Simulation summary

Within PBEsol, the Mn-Pt-Fe-Co compound MnPt$_4$Fe$_2$Co$_3$ (P2/m) is found to have a magnetization M of 1.59 μB/atom.
Within r²SCAN, Ca$_4$CoMnO$_{12}$Ta$_2$ (P-1) is found to have a magnetization M of 0.31 μB/atom.
ordered Hf$_{0.5}$Zr$_{0.5}$TiMnRu (P-4m2) was studied in WC, where its magnetization M equals 0.06 μB/atom.
Within PBEsol, Mn5ZnGa2 (I4/mmm) (remark: doubtful) is found to have a magnetization M of 0.81 μB/atom.
Within PBEsol, the (001) surface of Gd2S3 (Pnma) (7.5 Å film) is found to have a magnetization M of 2.80 μB/atom.
The (10-10) surface of W2Co3Ni3 (R32) (5.8 Å film) was studied in HSE06, where its magnetization M equals 0.81 μB/atom.
Within HSE06, a (110)-oriented surface of CaCoO$_5$Te (C2/c) (10.1-Å-thick slab) is found to have a magnetization M of 0.38 μB/atom.
IrCoGe$_2$ (iridium cobalt germanide) (Fm-3m) was studied in HSE06, where its magnetization M equals 0.47 μB/atom.
A two-dimensional crystal of NiTa$_2$F$_{12}$ (nickel tantalum fluoride) (P-1) (2 layers thick) was studied in r²SCAN+rVV10, where its magnetization M equals 0.13 μB/atom.
Within r²SCAN, the (11-20) surface of RhNiCu2 (R-3m) (3.9 Å film) is found to have a magnetization M of 0.35 μB/atom.
the Co-Ni compound CoNi (P-6m2) was studied in TPSS, where its magnetization M equals 1.17 μB/atom. When CoNi (alloy, Fm-3m) is measured, the saturation moment per atom is 1.235 μB (magnetic induction).
A sheet of UO2Br was studied in TASK, where its magnetization M equals 0.25 μB/atom.
A (100)-oriented surface of N$_2$SbU$_2$ (I4/mmm) (5.7-Å-thick slab) was studied in PBEsol, where its magnetization M equals 0.74 μB/atom.
Within vdW-DF2, a (010)-oriented surface of PrRuSi$_2$ (praseodymium ruthenium silicide) (P2$_1$/m) (4.1-Å-thick slab) is found to have a magnetization M of 0.59 μB/atom.
The (100) surface of PtNi3 (I4/mmm) (3.6 Å film) was studied in HSEsol (remark: doubtful: the cells may be in different spin or electronic states, so their differences needn't come from the stated change), where its magnetization M equals 0.83 μB/atom.
Within r²SCAN+rVV10, a (010)-oriented surface of Na$_2$CrF$_4$ (sodium chromium fluoride) (P2$_1$/c) (18.7-Å-thick slab) is found to have a magnetization M of 0.57 μB/atom.
A (10-11)-oriented surface of Fe-Ni compound FeNi$_6$ (R-3) (12.3-Å-thick slab) was studied in PBEsol, where its magnetization M equals 0.94 μB/atom.
Within PBEsol+SOC, a (100)-oriented surface of Er-Pt compound ErPt (Pnma) (3.5-Å-thick slab) is found to have a magnetization M of 1.20 μB/atom.
Within r²SCAN, a thin (10-10)-oriented layer of Fe-Co-Pt compound FeCo$_4$Pt (~10 Å thick, outermost Co replaced by Mn) is found to have a magnetization M of 2.29 μB/atom.
The (100) surface of U2Co2Sn (P4/mbm) (7.2 Å film) was studied in optPBE-vdW, where its magnetization M equals 0.64 μB/atom.
Within PBEsol, a (10-11)-oriented surface of U-Hg compound UHg$_2$ (P6/mmm) (9.8-Å-thick slab) is found to have a magnetization M of 0.56 μB/atom.
Within PBEsol, the Hf-Ti-Ga compound Hf$_2$TiGa$_2$ (P4/mbm) is found to have a magnetization M of 0.18 μB/atom.
The (10-10) surface of Co2Ni2Cu (P-3m1) (6.4 Å film) was studied in r²SCAN, where its magnetization M equals 1.03 μB/atom.
A (110)-oriented surface of Ir-Co-Ga compound IrCo$_2$Ga (F-43m) (8.2-Å-thick slab) was studied in HSE06, where its magnetization M equals 1.07 μB/atom.
The (111) surface of NpH2 (Fm-3m) (14.8 Å film) was studied in PBEsol+SOC (remark: not the ground state; doubtful: differences from other cells or methods may come from unequal k-meshes, smearings or other settings), where its magnetization M equals 1.17 μB/atom.
V$_2$IrTe$_6$ (vanadium iridium telluride) (C2/m) was studied in LDA, where its magnetization M equals 0.33 μB/atom.
Within MS-PBEl, a (110)-oriented surface of Co-Pt compound CoPt$_3$ (P4/mmm) (7.7-Å-thick slab) (remark: doubtful) is found to have a magnetization M of 0.65 μB/atom.
Within WC, a thin (11-20)-oriented layer of Fe-Co-Ni compound Fe$_3$CoNi (~7 Å thick, outermost Fe replaced by Mn) is found to have a magnetization M of 2.26 μB/atom.
Within r²SCAN, a (101)-oriented surface of LaCr$_2$P$_2$ (lanthanum chromium phosphide) (I4/mmm) (10.7-Å-thick slab) is found to have a magnetization M of 1.15 μB/atom.
Within HSE12s, a (100)-oriented surface of BrCl$_5$Cs$_2$Os (I4mm) (3.6-Å-thick slab) is found to have a magnetization M of 0.22 μB/atom.
Within r²SCAN, a (11-20)-oriented surface of ordered MnCoSi$_{0.5}$Ge$_{0.5}$ (P-6m2) (6.0-Å-thick slab) is found to have a magnetization M of 1.45 μB/atom.
the Fe-Co-Ir compound Fe$_4$CoIr$_7$ (Cmmm) was studied in HSEsol (remark: not the ground state), where its magnetization M equals 1.44 μB/atom.